DFT results

Ag4LiI5 in R-3m
functional: BEEF-vdW
volume: 30.1 Å³ per atom

RbKBi2F8 in C2/m
functional: r²SCAN
remark: doubtful: two programs disagree under PBEsol
volume: 17.7 Å³ per atom

Pt2Au in I4/mmm
functional: r²SCAN
volume: 16.0 Å³ per atom

trigonal elemental selenium
functional: optB88-vdW
remark: doubtful: it relaxed to a cell whose proportions differ from the given one's by over 8%
volume: 26.9 Å³ per atom
experiment: volume = 27.10 Å³/atom (diffraction)

NaAuPbSe2 in P2/c
functional: OFR2
volume: 26.5 Å³ per atom

Li5CuO4 in C2/m, -1% biaxial strain in the (100) plane
functional: PBEsol+U
volume: 9.5 Å³ per atom

TaIrGe in F-43m
functional: rSCAN
volume: 17.8 Å³ per atom

TiCu2Al in Fm-3m, (001) plane strained biaxially by +0.8%
functional: PBEsol
volume: 13.3 Å³ per atom
experiment: unstrained TiCu2Al (Fm-3m): volume = 13.66 Å³/atom (diffraction)

Sc3ZnAl2 in P4/mmm
functional: r²SCAN+rVV10+SOC
volume: 18.8 Å³ per atom

ScGaAl2N4 in P3m1, -1.5% strain applied along the [0001] axis
functional: SCAN
volume: 11.5 Å³ per atom

Ti2RuMoC4 in P2/m
functional: PBEsol
volume: 9.8 Å³ per atom

TaAu in Pmmn
functional: r²SCAN
volume: 17.5 Å³ per atom

Ca4Ag3AuP4 in Imm2
functional: r²SCAN+SOC
volume: 20.8 Å³ per atom

VWCo2Sb2 in P-4m2
functional: HSE06
volume: 16.7 Å³ per atom

tiemannite (mercury(II) selenide), (111) plane strained biaxially by -1%
functional: PET-OMat-S (machine-learned potential)
volume: 30.4 Å³ per atom
experiment: unstrained HgSe (F-43m): volume = 28.07 Å³/atom (diffraction)

tetragonal BaPbO3 in I4/mcm, +1% biaxial strain in the (100) plane
functional: r²SCAN
volume: 15.9 Å³ per atom
experiment: unstrained BaPbO3 (C2/m): volume = 15.47 Å³/atom (diffraction)

SrFeCoSi2 in I-4m2, (001) plane strained biaxially by +0.75%
functional: MS-B86bl
volume: 17.0 Å³ per atom

ordered Hf0.5Ti0.5O2 in P2/c
functional: PBEsol
volume: 12.6 Å³ per atom

C40 moly disilicide
functional: MS0
volume: 13.3 Å³ per atom
experiment: MoSi2 (I4/mmm): volume = 13.42 Å³/atom (diffraction)

HfNiSi in P4/nmm
functional: PBEsol
volume: 14.5 Å³ per atom

Nb2Mo3Al in R-3m
functional: HSE12s
volume: 16.4 Å³ per atom

diindium trioxide in P6_3/mmc, at 4 gigapascals
functional: TPSS
volume: 13.4 Å³ per atom
experiment: In2O3 (R-3c) at ambient pressure: volume = 12.61 Å³/atom (diffraction)

BeZnSe2 in Pna2_1
functional: PBEsol
volume: 19.4 Å³ per atom

Na2Rh in Fm-3m
functional: HSE06
volume: 28.8 Å³ per atom

BaHBrCl in Pm, (001) plane strained biaxially by +1%
functional: r²SCAN
volume: 27.5 Å³ per atom

GaAl3P2Sb2 in P-4m2, +1% strain applied along the [001] axis
functional: rev-vdW-DF2
volume: 25.1 Å³ per atom

ZrTiAg in P4/nmm
functional: EAM (force field)
volume: 19.7 Å³ per atom

TiVRhPt in Pmmm
functional: LDA
volume: 13.8 Å³ per atom

Rb2PdF5 in P4/mmm
functional: SevenNet-l3i5 (machine-learned potential)
volume: 20.7 Å³ per atom

TlSeO3F in P2_1/m
functional: HSE06
volume: 16.3 Å³ per atom

Ta6W4CuRh in I4/mmm
functional: PET-MAD-S 1.6 (machine-learned potential)
volume: 16.4 Å³ per atom

CaLuS2 in P4/mmm
functional: PET-OMAD-S (machine-learned potential)
volume: 20.3 Å³ per atom